DFT (LDA) predicts that AlB$_{2}$PAs$_{2}$ in Imm2, no. 44 ([010] axis strained uniaxially by +3.6%) has a calculated minimum direct energy gap of 0.933 eV.
When unstrained SrO (NaCl type, Fm-3m) is measured, the smallest direct gap is 5.79 eV (single crystal, 2 K, direct gap at X point). DD-RSH-CAM+SOC predicts that strontia in P4$_{2}$/mnm, no. 136 (cell parameters taken from BaO) has a calculated minimum direct energy gap of 5.122 eV.
DFT-HSE06 gives MgHg2ZnTe4 in P3m1 (+2.25% shear strain between [11-20] and [0001]) a calculated minimum direct energy gap of 0.856 eV, a strain-induced change in total energy of 0.713 meV per atom and a shearing stress (τ) of 0.304 GPa.
GFN1-xTB (tight binding) predicts that GeSi$_{8}$C in R3m, no. 160 (+1% (10-10) biaxial strain) (remark: doubtful: the gap is so narrow that the bands may be crossed or inverted) has a calculated minimum direct energy gap of 0.029 eV.
Experiment gives unstrained MgSiP2 (chalcopyrite, I-42d) a band gap of 2.03 eV (298 K, pseudodirect, E perpendicular to c, photoconductivity). WC gives chalcopyrite MgSiP2 in I-42d (+2.25% shear strain between [100] and [001]) a calculated minimum direct energy gap of 1.239 eV.
rSCAN predicts that BFCl$_{2}$ in Cmcm, no. 63 (pressurized to 3 GPa) has a calculated minimum direct energy gap of 5.633 eV.
ωB97X predicts that tin sesquioxide in R-3, no. 148 (-1.2% (0001) biaxial strain) has a calculated minimum direct energy gap of 7.827 eV.
DFT-HSE06 gives KAgO$_{2}$ in Pmmm, no. 47 a calculated minimum direct energy gap of 2.841 eV.
In the lab, YTaO4 (C2/c) at ambient pressure shows an optical gap of 5.0 eV (single crystal, absorption edge from Tauc plots of polarized transmittance). DFT-HSE06 predicts that M-yttrium tantalate (pressurized to 4.5 GPa) has a calculated minimum direct energy gap of 5.898 eV.
When unstrained SiC (cubic, F-43m) is measured, the smallest direct gap is 6.0 eV (300 K). DFT-HSE06 predicts that SiC in Imm2 (+2.25% biaxial strain in the (010) plane) has a calculated minimum direct energy gap of 2.536 eV.
B3LYP predicts that Hg$_{4}$MgSeTe$_{4}$ in R3m, no. 160 has a calculated minimum direct energy gap of 0.266 eV.
CAM-B3LYP gives HfSiC$_{2}$ in Cm, no. 8 (cell parameters taken from TiSiC$_{2}$) (remark: doubtful: a control may not isolate what it is meant to, or may not be quite as described) a calculated minimum direct energy gap of 4.377 eV.